## trigonal Ge2Si9C (space group P3m1)
PET-MAD-S 1.6 (machine-learned potential) results
shear modulus (Hill average): 58.44 GPa
Young's modulus (Hill average): 144.8 GPa
elastic constant C11: 169.7 GPa
elastic constant C12: 57.07 GPa
elastic constant C13: 39.58 GPa
elastic constant C33: 222.0 GPa

## rhombohedral AlMn3Mg2Se8 (space group R-3m)
MACE-MPA-0 (machine-learned potential) results
shear modulus (Hill average): 16.68 GPa
Young's modulus (Hill average): 45.71 GPa
elastic constant C11: 90.98 GPa
elastic constant C12: 46.47 GPa
elastic constant C13: 38.70 GPa
elastic constant C33: 98.27 GPa

## orthorhombic NiCo2TiSi2 (space group Pmn21)
SevenNet-l3i5 (machine-learned potential) results
shear modulus (Hill average): 58.22 GPa
Young's modulus (Hill average): 158.1 GPa

## hexagonal Co3Zr3Ge2Si (space group P-6)
PET-OMat-S (machine-learned potential) results
shear modulus (Hill average): 72.49 GPa
Young's modulus (Hill average): 188.3 GPa
elastic constant C11: 228.4 GPa
elastic constant C12: 102.4 GPa
elastic constant C13: 131.3 GPa
elastic constant C33: 221.2 GPa

## cubic perovskite TiPbO3
DFT (PBEsol) results
shear modulus (Hill average): 98.88 GPa
Young's modulus (Hill average): 252.8 GPa
elastic constant C11: 318.3 GPa
elastic constant C12: 126.0 GPa
elastic constant C44: 100.7 GPa
lab value: C11 234 GPa (cubic paraelectric, 783 K), C44 62 GPa (cubic paraelectric, 783 K); TiPbO3 (P4mm): Young's modulus 81 GPa (298 K)

## Ta2NbN3 (space group P-3m1)
PET-OMat-S (machine-learned potential) results
shear modulus (Hill average): 180.9 GPa
Young's modulus (Hill average): 456.0 GPa
energy relative to the P63/mmc order: -0.225 meV/atom

## cubic SrTiO3 (space group Pm-3m)
DFT (PBEsol) results
shear modulus (Hill average): 117.4 GPa
Young's modulus (Hill average): 290.6 GPa
elastic constant C11: 348.6 GPa
elastic constant C12: 103.3 GPa
elastic constant C44: 114.0 GPa
lab value: shear modulus 117 GPa (cubic perovskite), Young's modulus 285 GPa, C11 322 GPa (cubic perovskite, resonant ultrasound spectroscopy), C12 102.5 GPa (cubic perovskite, single crystal, 295 K), C44 123 GPa (cubic, single crystal)

## zinc blende GaP
DFT (PBEsol) results
shear modulus (Hill average): 52.69 GPa
Young's modulus (Hill average): 130.9 GPa
elastic constant C11: 134.1 GPa
elastic constant C12: 59.85 GPa
elastic constant C44: 66.66 GPa
lab value: shear modulus 56.5 GPa, Young's modulus 142 GPa, C11 141.2 GPa (cubic ZnS structure), C12 62.5 GPa (cubic, single crystal), C44 70.5 GPa (single crystal, 298 K)

## rhombohedral KAsF6 (space group R-3)
DFT (r2SCAN) results
shear modulus (Hill average): 12.48 GPa
Young's modulus (Hill average): 31.65 GPa
elastic constant C11: 44.37 GPa
elastic constant C12: 14.53 GPa
elastic constant C13: 9.57 GPa

## trigonal ZnPbSb4O12 (space group P-31m)
SevenNet-l3i5 (machine-learned potential) results
shear modulus (Hill average): 42.17 GPa
Young's modulus (Hill average): 111.1 GPa
elastic constant C11: 218.6 GPa
elastic constant C12: 116.7 GPa
elastic constant C13: 53.94 GPa
elastic constant C33: 109.7 GPa

## monoclinic ordered AlSe0.625S0.375 (space group Cm)
PET-OMat-S+D3(BJ) (machine-learned potential) results
shear modulus (Hill average): 17.65 GPa
Young's modulus (Hill average): 44.05 GPa
Poisson's ratio (Hill average): 0.247

## CoNi3Ge2Si2 (space group Pm)
MACE-MPA-0 (machine-learned potential) results
shear modulus (Hill average): 68.12 GPa
Young's modulus (Hill average): 178.4 GPa
Poisson's ratio (Hill average): 0.310
longitudinal speed of sound in a polycrystal: 5.890 km/s
transverse speed of sound in a polycrystal: 3.092 km/s
elastic Debye temperature: 441.1 K

## Sc5Al2N7 (space group R-3m)
PET-OMat-S (machine-learned potential) results
shear modulus (Hill average): 146.6 GPa
Young's modulus (Hill average): 354.4 GPa
elastic constant C11: 408.0 GPa
elastic constant C12: 113.8 GPa
elastic constant C13: 81.48 GPa
elastic constant C33: 455.7 GPa

## orthorhombic Ni5CuPtMn (space group Pmmm)
SevenNet-0 (machine-learned potential) results
shear modulus (Hill average): 50.78 GPa
Young's modulus (Hill average): 138.9 GPa
Poisson's ratio (Hill average): 0.368
longitudinal speed of sound in a polycrystal: 4.772 km/s
transverse speed of sound in a polycrystal: 2.183 km/s
elastic Debye temperature: 321.5 K

## hexagonal Fe2ThH2 (space group P6/mmm)
PET-OMat-S (machine-learned potential) results
shear modulus (Hill average): 54.16 GPa
Young's modulus (Hill average): 139.5 GPa
elastic constant C11: 169.3 GPa
elastic constant C12: 80.59 GPa
elastic constant C13: 68.74 GPa
elastic constant C33: 212.7 GPa

## trigonal V5TaC4Si2 (space group P-3m1)
PET-OMat-S (machine-learned potential) results
shear modulus (Hill average): 132.9 GPa
Young's modulus (Hill average): 331.2 GPa
elastic constant C11: 373.5 GPa
elastic constant C12: 117.2 GPa
elastic constant C13: 157.3 GPa
elastic constant C33: 348.7 GPa

## tetragonal Ru2Ti2CN (space group I-4m2)
PET-OMat-S (machine-learned potential) results
shear modulus (Hill average): 81.92 GPa
Young's modulus (Hill average): 216.2 GPa
elastic constant C11: 384.1 GPa
elastic constant C12: 131.6 GPa
elastic constant C13: 127.4 GPa
elastic constant C33: 280.2 GPa

## Al (space group Fm-3m)
DFT-LDA results
remark: doubtful
shear modulus (Hill average): 37.91 GPa
Poisson's ratio (Hill average): 0.305
longitudinal speed of sound in a polycrystal: 6.862 km/s
transverse speed of sound in a polycrystal: 3.631 km/s
elastic Debye temperature: 483.8 K
lab value: shear modulus 25 GPa, Poisson's ratio 0.35 (refined aluminium), longitudinal speed of sound 6.4 km/s (isotropic material), transverse speed of sound 3100 m/s (fcc, 293 K), Debye temperature 420 K (fcc, approximate)

## trigonal GaInBSb3 (space group P3m1)
PET-OMAD-S (machine-learned potential) results
shear modulus (Hill average): 16.04 GPa
Young's modulus (Hill average): 43.82 GPa
elastic constant C11: 80.55 GPa
elastic constant C12: 33.37 GPa
elastic constant C13: 37.56 GPa
elastic constant C33: 119.7 GPa

## monoclinic Pt2RhTe6 (space group C2/m)
PET-OMAD-S (machine-learned potential) results
shear modulus (Hill average): 23.72 GPa
Young's modulus (Hill average): 63.26 GPa

## rhombohedral GaBAsSb (space group R3m)
PET-OMat-S (machine-learned potential) results
shear modulus (Hill average): 48.09 GPa
Young's modulus (Hill average): 118.6 GPa
elastic constant C11: 141.9 GPa
elastic constant C12: 40.85 GPa
elastic constant C13: 34.05 GPa
elastic constant C33: 165.4 GPa

## trigonal Mg3Sb2 (space group P-3m1)
PBEsol+SOC results
shear modulus (Hill average): 18.12 GPa
Young's modulus (Hill average): 47.89 GPa
elastic constant C11: 73.19 GPa
elastic constant C12: 40.72 GPa
elastic constant C13: 24.45 GPa
elastic constant C33: 78.40 GPa
lab value: shear modulus 15.7 GPa (resonant ultrasound spectroscopy), Young's modulus 41 GPa (approximate value)

## trigonal Hg2Cd4S3Se3 (space group P3m1)
Stillinger-Weber (force field) results
shear modulus (Hill average): 30.50 GPa
Young's modulus (Hill average): 77.86 GPa
elastic constant C11: 101.0 GPa
elastic constant C12: 38.38 GPa
elastic constant C13: 34.49 GPa
elastic constant C33: 105.2 GPa

## trigonal TiO2 (space group P3221)
Buckingham (force field) results
shear modulus (Hill average): 10.13 GPa
Young's modulus (Hill average): 29.08 GPa
Poisson's ratio (Hill average): 0.436
longitudinal speed of sound in a polycrystal: 6.564 km/s
transverse speed of sound in a polycrystal: 2.215 km/s
elastic Debye temperature: 270.1 K
lab value: TiO2 (phase not stated): shear modulus 112 GPa, transverse speed of sound 5.13 km/s (298 K); TiO2 (rutile, P42/mnm): Poisson's ratio 0.29 (isotropic polycrystalline average), longitudinal speed of sound 9.27 km/s (polycrystal), Debye temperature 726 K; TiO2 (tetragonal): Young's modulus 280 GPa